ScNi4Si2 (P42/mnm) by r²SCAN → net moment 0.00 μB/atom
Ba8Zr3Sb4O24 (I4/mmm) by HSE → density 6.57 g/cm³, energy above competing phases -21 meV/atom
LaAgZnAs2 (P3m1) by r2SCAN+rVV10 → energy of formation -0.81 eV/atom
Ba2HfTiO6 (Fm-3m) by r2SCAN with the gap of HSE06, with independent particles → film's extinction coefficient k at 633 nm 0.00, film's refractive index n at 633 nm 2.19
Ag2GaAlO4 (C2/m), temperature: 300 by r²SCAN → lattice thermal conductivity along c at 300 K by the Boltzmann equation in r2SCAN 17.63 W/(m K)
Sr3PuO6 (R-3) by r²SCAN → bulk modulus 91 GPa
Zr6CuO (P-1), (1 -1 1) surface by r²SCAN → surface energy 1.73 J/m2
Mo3B (Cmcm), (1 3 0) surface by r²SCAN → surface energy 2.99 J/m2
Sr3P4 (Fdd2) by derived from AMSET without the carriers' screening of phonons (r2SCAN's bands fitted to HSE06's, with spin-orbit coupling), and from the phonons' Boltzmann equation (r2SCAN) → peak figure of merit with electrons at 600 K for the lattice scaled from 300 K 0.432
Nb2Mo (I4/mmm) by r2SCAN+rVV10 → density 9.18 g/cm³, energy above competing phases -2 meV/atom, cohesive energy 6.62 eV/atom, states at Fermi level 0.84 per eV per atom
GaAl2N3 (Cm) by DD-r2SCANH with spin-orbit coupling → computed band gap 5.57 eV; vs experiment: GaAl2N3 (alloy, P63mc): band gap 4.87 eV (film, optical transmittance and reflectance)
Ti6C2N (P42/mnm) by r²SCAN → resistivity at 300 K of a square wire 8 nm wide in r2SCAN, with any correction for spin-orbit coupling 31.1 μΩ cm, Drude lifetime of the electrons at 300 K in r2SCAN, with any correction for spin-orbit coupling 12.6 fs, phonon-limited resistivity at 77 K by Ziman's formula in r2SCAN, with any correction for spin-orbit coupling 1.98 μΩ cm, plasma energy in r2SCAN, with any correction for spin-orbit coupling 3.75 eV, rise of the phonon-limited resistivity with temperature at 300 K 0.439 % per K, ratio of the highest to the lowest resistivity by direction in r2SCAN, with any correction for spin-orbit coupling 1.52
Ga4SnSb2Se (I-4) by HSE → computed least direct gap 0.44 eV
Na2ZnSnO4 (P2/m) by r2SCAN+rVV10 → net moment 0.00 μB/atom
GdCo3Si2 (Imma) by r²SCAN → largest atomic moment 7.06 μB, magnetisation 1.01 T, size of the spin polarisation at Fermi level 22 %, lead of parallel spins over the best other order 7 meV per magnetic atom
Ta2Ge (I4/mcm) by r2SCAN, from the Fermi surface → mean plasma frequency 3.61 eV